Calculated properties

rev-vdW-DF2 predicts that Li5PS [P4/mmm] ([001] axis strained uniaxially by +1.6%) has a calculated electronic band gap of 1.4 eV. DD-PBE0 predicts that 2H-AgGaO2 has a calculated electronic band gap of 2.0 eV. Experimentally, AgGaO2 (R-3m) has an optical gap of 2.4 eV (powder, optical onset).